Calculated properties

EAM (force field) predicts that Fe₃Cu₂ (R3̄m) (remark: not the ground state) has a K_0 of 122 GPa.
DFT (r2SCAN) predicts that ordered AgIn₀.₅Ga₀.₅S₂ (I4̄2m) has an atomic volume of 22.9 A^3/atom.
PET-OMat-S (machine-learned potential) predicts that Cs₂AuRhCl₆ (Fm3̄m) has an elastic stiffness c11 of 7.52 GPa, an elastic stiffness c12 of 42.95 GPa and an elastic stiffness c44 of 11.35 GPa.
DFT (r2SCAN) gives Hf6NO (P-3) an atomic volume of 17.2 A^3/atom.
DFT (PBEsol) predicts that CaNiO2 (P4/mmm) (at 12 GPa) has a theoretical energy gap of 0.00 eV.
vdW-DF3-opt1 predicts that W₂MoReSe₈ (Imm2) ((010) in-plane biaxial strain of +1%) has a DOS near E_F (about ±0.4 eV) of 0.254 states/eV per atom.
PBEsol+U+D3(BJ) predicts that KNa2AsO4 (I-42m) (remark: doubtful) has a directionally averaged hole effective mass (harmonic mean) of 4.128 m_0.
DFT (r2SCAN) predicts that Mo₄CrSi₃ (I4/mcm) ((100) in-plane biaxial strain of +1%) has a theoretical energy gap of 0.00 eV.
hybrid DFT (HSE06) gives MnZrO₃ (R3c) ((0001) in-plane biaxial strain of +1.5%) a theoretical energy gap of 4.45 eV.
DFT (PBEsol) predicts that Ta2Nb2SiC2 (R3m) (R3m order with 14% unlike pairs) has a ΔH_f of -0.50 eV/atom.
rev-vdW-DF2 gives WSe₂ (R3̄m) an atomic volume of 20.2 A^3/atom. Experimentally, WSe2 (P63/mmc) has a volume of 20.26 Å³/atom (diffraction).
rev-vdW-DF2 predicts that Zr₄O₄TeS₃ (I4mm) has an optical absorption threshold at 10 per micron of 2.019 eV, an optical reflectance for 589 nm light of 37.47 %, an index of refraction at 589 nm of 4.043, an extinction coefficient at 589 nm of 0.655, an index of refraction at 193 nm of 1.958 and an extinction coefficient at 193 nm of 1.762.
RPA@r2SCAN predicts that SiS₂ (P6₃/mmc) has a total energy with respect to the P6322 structure of 264.9 meV/atom.
PET-OMAD-S (machine-learned potential) gives Cs2RbTl3I6 (C2/m) (remark: without LO-TO splitting) an ω_max(Γ) of 71 cm-1.
DFT (r2SCAN) gives ordered BaSrSi₀.₅Ge₀.₅ (P4̄m2) (remark: doubtful) a directionally averaged hole effective mass (harmonic mean) of 0.661 m_0.
HSE12 predicts that C₄H₄As₈ (P2₁/c) (at 6 gigapascals) (remark: doubtful: the k-points may have missed a band edge, or a crossing of bands) has a theoretical energy gap of 0.20 eV.